Computed values

Task: estimate the r2SCAN+rVV10 result for ordered In$_{0.25}$Ga$_{0.75}$S (No. 156) (-1% equibiaxial strain in (0001)).
Answer: average volume per atom 22.4 Å3/atom

Task: estimate the PET-OMAD-S (machine-learned potential) result for A15 Nb3Si (Pm-3n) (at 6 GPa).
Answer: average volume per atom 15.7 Å3/atom
Experiment gives Nb3Si (Pm-3m) at ambient pressure a volume of 18.79 Å³/atom (diffraction).

Task: estimate the PET-OMAD-S (machine-learned potential) result for ordered GaP$_{0.125}$As$_{0.75}$Sb$_{0.125}$ (No. 25) (-2% equibiaxial strain in (001)).
Answer: average volume per atom 22.5 Å3/atom

Q: What does r2SCAN give for GaYO$_{3}$ (No. 148) (R$\bar{3}$ atomic arrangement with 43% mixed pairs)?
A: The average volume per atom is 12.6 Å3/atom.

Task: estimate the r2SCAN result for germanium.
Answer: average volume per atom 22.9 Å3/atom
In experiments on it, the volume is 22.63 Å³/atom (298 K, diffraction).

Task: estimate the LAK result for Lu2O3 (P6/mmm).
Answer: average volume per atom 17.1 Å3/atom
Experimentally, Lu2O3 (I213) has a volume of 13.94 Å³/atom (diffraction).

Task: estimate the PBEsol result for chalcopyrite silver gallium sulfide (No. 122).
Answer: average volume per atom 21.2 Å3/atom
As measured, it has a volume of 21.15 Å³/atom (diffraction).

Task: estimate the r2SCAN result for ZnSiN2 (R3m) (at 5 GPa).
Answer: average volume per atom 10.2 Å3/atom

Task: estimate the PBE result for SnHgLi (No. 194).
Answer: average volume per atom 23.4 Å3/atom

Task: estimate the r2SCAN+D4 result for potassium chloride.
Answer: average volume per atom 30.8 Å3/atom
As measured, it has a volume of 30.94 Å³/atom (diffraction).

Q: What does PBEsol give for TaHf$_{2}$C$_{2}$N (No. 164)?
A: The average volume per atom is 11.5 Å3/atom.

Task: estimate the PBEsol result for NiCo$_{4}$Si$_{10}$ (No. 87) (-2.25% equibiaxial strain in (001)).
Answer: average volume per atom 12.3 Å3/atom

Q: What does PBE+D3(BJ) give for platinum disulfide (No. 164)?
A: The average volume per atom is 17.2 Å3/atom.
In the lab, it shows a volume of 18.26 Å³/atom (diffraction).

Q: What does PET-MAD-S 1.6 (machine-learned potential) give for LiAg5Ge2 (Pm)?
A: The average volume per atom is 16.9 Å3/atom.

Q: What does PBEsol give for Ru3Pt (Pmm2)?
A: The average volume per atom is 13.7 Å3/atom.

Task: estimate the LDA result for ordered Sc$_{0.6}$Ga$_{0.4}$N (No. 139).
Answer: average volume per atom 10.3 Å3/atom

Q: What does PBE give for cubic perovskite barium titanate (+0.8% equibiaxial strain in (001))?
A: The average volume per atom is 13.2 Å3/atom.
As measured, unstrained BaTiO3 (Pm-3m) has a volume of 12.86 Å³/atom (diffraction).

Task: estimate the PBEsol result for L12 trinickel silicide (at p = 2.5 GPa).
Answer: average volume per atom 10.3 Å3/atom

Q: What does PBE give for HfZrSi4 (Pmma) (+0.5% biaxial strain in the (010) plane)?
A: The average volume per atom is 16.7 Å3/atom.

Task: estimate the r2SCAN result for lithium hydroxide (No. 160) (ε_[0001] = -1.5%, uniaxial).
Answer: average volume per atom 7.5 Å3/atom
Measurements on unstrained LiOH (P4/nmm) find a volume of 9.08 Å³/atom (diffraction).

Q: What does MACE-MPA-0 (machine-learned potential) give for MoNb$_{2}$ZrN$_{4}$ (No. 10) (ε_[010] = -1.6%, uniaxial)?
A: The average volume per atom is 11.0 Å3/atom.

Q: What does r2SCAN give for wurtzite lanthanum nitride?
A: The average volume per atom is 21.9 Å3/atom.
Experimentally, LaN (Fm-3m) has a volume of 18.62 Å³/atom (diffraction).

Task: estimate the PET-OMat-S (machine-learned potential) result for Sc2YN3 (C2/m).
Answer: average volume per atom 12.6 Å3/atom

Task: estimate the PBEsol result for CoMnNa$_{2}$As$_{2}$ (No. 115) (remark: doubtful).
Answer: average volume per atom 17.6 Å3/atom